Simulation summary

| Formula | Space group | System | observed | Method | Remark | Average volume per atom [Å3/atom] |
|---|---|---|---|---|---|---|
| Sc3InN4 | Cmmm | - | - | PET-MAD-S 1.6 (machine-learned potential) | - | 12 |
| KInSe2 | P-3m1 | - | KInSe2 (C2/c): volume = 31.17 Å³/atom (diffraction) | vdW-DF3-opt1 | - | 27 |
| intermetallic HfTiMnRh | P4mm | - | - | MS-PBEl | - | 15 |
| scandium copper selenide (ScCuSe2) | C2/m | - | - | vdW-DF | - | 23 |
| Mo2GaC MAX phase | P63/mmc | - | - | MACE-MPA-0 (machine-learned potential) | - | 13 |
| intermetallic AuCu4Ag | F-43m | - | - | DFT (r2SCAN) | - | 13 |
| gallium aluminum arsenide (GaAl4As5) | I-4 | - | - | DFT-PBEsol | - | 23 |
| intermetallic Ti2W2Ru | I4/mmm | - | - | DFT (r2SCAN) | - | 15 |
| tantalum arsenide (TaAs) | I41md | P = 12 GPa | - | DFT-PBEsol | - | 16 |
| Mn2CoIn | P4mm | - | - | DFT-PBEsol | doubtful | 13 |
| intermetallic MoRh | P4/mmm | - | - | MACE-MPA-0 (machine-learned potential) | - | 15 |
| stibnite Sb2S3 | - | - | volume = 24.37 Å³/atom (diffraction) | DFT (LDA) | - | 23 |
| Ga3NP2 | I-4m2 | - | - | DFT-PBEsol | - | 17 |
| Sn3MgSe2Te2 | R3m | - | - | DFT (r2SCAN) | - | 29 |
| Mo2Pt2Se7Te | P3m1 | - | - | DFT (LDA) | - | 21 |
| PtZnSi4N4 | P42/mcm | - | - | r2SCAN+rVV10 | - | 28 |